First-principles data

| formula | space group | case | functional | remark | result | experiment |
|---|---|---|---|---|---|---|
| Ta3SbO10 | Pmm2 | - | r2SCAN+D3(BJ) | - | harmonic mean of the directional hole effective masses 1.882 m0 | - |
| Co3Fe | Pm-3m | - | r2SCAN | - | net magnetic moment μ 2.0 μB/atom | - |
| Hf3Si3N8 | R3 | - | PBE | - | harmonic mean of the directional hole effective masses 1.474 m0 | - |
| ordered Al0.5In0.5GaO3 | P-3m1 | - | MACE-MPA-0 (machine-learned potential) | - | G_H 70.99 GPa; VRH Young's modulus 187.6 GPa; elastic stiffness c11 268.4 GPa; elastic stiffness c12 174.9 GPa; elastic stiffness c13 106.2 GPa; elastic stiffness c33 273.3 GPa | - |
| 1T-NiTe2 | P-3m1 | +2% biaxial strain in the (0001) plane, other dimensions held | PBE+D3(BJ) | - | DOS within ~0.2 eV of E_F 0.535 states/eV per atom; average electron speed at the Fermi level 5.850 10⁵ m/s; strain energy 9.841 meV/atom; average in-plane stress (σ_xx + σ_yy)/2 (tensile > 0) 3.367 GPa | - |
| CoAg | R-3m | - | r2SCAN | - | net magnetic moment μ 0.9 μB/atom | - |
| NbTi3O8 | Immm | - | SevenNet-l3i5 (machine-learned potential) | - | bulk modulus B_0 207 GPa | - |
| Nb2O5 (niobium pentoxide) | Pmmn | - | CHGNet 0.3.0 (machine-learned potential) | without LO-TO splitting | ω_max(Γ) 865 cm^-1 | Nb2O5 (H, P2/m): highest zone-centre phonon = 995 cm⁻¹ (298 K) |
| Au8O3S | P-42m | +1.6% biaxial strain in the (001) plane | PET-OMat-S (machine-learned potential) | - | average volume per atom 20 Å^3/atom | - |
| MoNb | R-3m | - | MACE-MPA-0 (machine-learned potential) | without LO-TO splitting | ω_max(Γ) 239 cm^-1 | - |
| ordered Cd0.5Zn0.5S0.5Se0.5 | P3m1 | - | Stillinger-Weber (force field) | - | average volume per atom 24 Å^3/atom | - |
| CdI2 (cadmium iodide) | - | atomically thin sheet, in-plane strain: +1.5%, biaxial | HSE06@PBE | - | electron affinity χ 3.5 eV | - |
| AlB3Sb4 | C2/m | - | r2SCAN | doubtful: it includes the strain energy of another functional's geometry | formation energy from the elements 0.3 eV/atom | - |
| WSiC2 | P-4m2 | - | PBE | - | DOS within ~0.2 eV of E_F 0.689 states/eV per atom; average electron speed at the Fermi level 3.955 10⁵ m/s; ħω_p (directional average) 5.591 eV; intraband plasma frequency ω_p (E ∥ ab) 5.792 eV; c-axis Drude plasma frequency 5.166 eV; mean ρ_0 × λ over crystal directions 7.683 10⁻¹⁶ Ω m² | - |
| α-titanium | P63/mmc | - | PBE | - | elastic stiffness c33 188.0 GPa; elastic stiffness c44 43.10 GPa; ħω_p (directional average) 3.798 eV; intraband plasma frequency ω_p (E ∥ ab) 3.769 eV; c-axis Drude plasma frequency 3.855 eV; mean ρ_0 × λ over crystal directions 11.78 10⁻¹⁶ Ω m² | C33 = 189.4 GPa (hcp, single crystal, 73 K), C44 = 46.5 GPa (α (hcp), single crystal, 298 K), plasma energy = 2.52 eV (Drude fit by eye to infrared optical constants) |
| PtRu5 | P-6m2 | - | PBEsol | - | bulk modulus B_0 335 GPa | - |
| NiPt | R-3m | -1% biaxial strain in the (0001) plane | PBE | - | average volume per atom 13 Å^3/atom | - |
| NiPtFe2 | P4/mmm | - | PBE | - | DOS within ~0.2 eV of E_F 0.645 states/eV per atom; average electron speed at the Fermi level 4.221 10⁵ m/s; spin polarization near the Fermi level -27.41 %; maximum local spin moment 2.760 μ_B | - |
| Cd2BeS2Se | P3m1 | - | PBE | - | lowest q = 0 optical phonon frequency ν_opt (minus sign if imaginary) 36.18 cm^-1; average electronic part of the relative permittivity 6.176; long-wavelength index of refraction (isotropic average) 2.485 | - |
| MoTiS4 | P-6m2 | under 6 GPa pressure | optB88-vdW | - | average volume per atom 17 Å^3/atom | - |
| vanadium dioxide(R) | - | - | PBEsol | - | average volume per atom 10 Å^3/atom | volume = 9.77 Å³/atom (diffraction) |
| NiPtGe2 | Pmc21 | -0.5% axial strain in the [100] direction | PBE | - | DOS within ~0.2 eV of E_F 0.285 states/eV per atom; strain energy 0.192 meV/atom; stress along the uniaxial loading direction (positive for tension) -0.632 GPa | - |
| ordered Hf0.5Zr0.25Ti0.25O2 | Amm2 | - | MACE-MPA-0 (machine-learned potential) | - | average volume per atom 11 Å^3/atom | - |
| Ti2TaZrSi4 | Cmmm | -2.25% (001) biaxial strain | LDA | - | theoretical bandgap 0.0 eV | - |
| TiSSe | - | atomically thin sheet | LDA+SOC | - | DOS within ~0.2 eV of E_F 0.221 states/eV per atom | - |
| ordered In0.5Ga1.5BAs3 | P3m1 | - | PET-OMAD-S (machine-learned potential) | - | formation energy from the elements 0.0 eV/atom | - |
| Ir (iridium) | - | - | PBE | - | length of lattice vector a 3.870 Å; ρ_calc 22.02 g/cm^3; nearest-neighbor distance averaged over all atoms 2.737 Å; minimum first-shell distance around Ir 2.737 Å; longest Ir bond length in the first coordination shell 2.737 Å | a = 3.84 Å, density = 22.4 g/cm³ (298 K, rounded value) |
| CdCl2 (cadmium chloride) | - | atomically thin sheet | PBE+U | - | ionisation energy 8.0 eV | - |
| ordered In0.75Ga0.25P0.75Sb0.25 | Pm | -1% axial strain in the [010] direction | PBEsol | - | longest P bond length in the first coordination shell 2.648 Å; mean strain normal to the load axis 0.263 % | - |
| PbSi11 | P3m1 | - | r2SCAN+SOC | doubtful | DOS within ~0.4 eV of E_F 0.080 states/eV per atom | - |
| rock-salt scandium nitride | - | -2.4% axial strain in the [110] direction | PBEsol | - | average volume per atom 11 Å^3/atom | unstrained ScN (Fm-3m): volume = 10.94 Å³/atom (diffraction) |
| Si5CGe4 | R3m | +1% biaxial strain in the (0001) plane | PBEsol | - | DOS within ~0.2 eV of E_F 0.084 states/eV per atom; strain energy 2.170 meV/atom; average in-plane stress (σ_xx + σ_yy)/2 (tensile > 0) 1.870 GPa | - |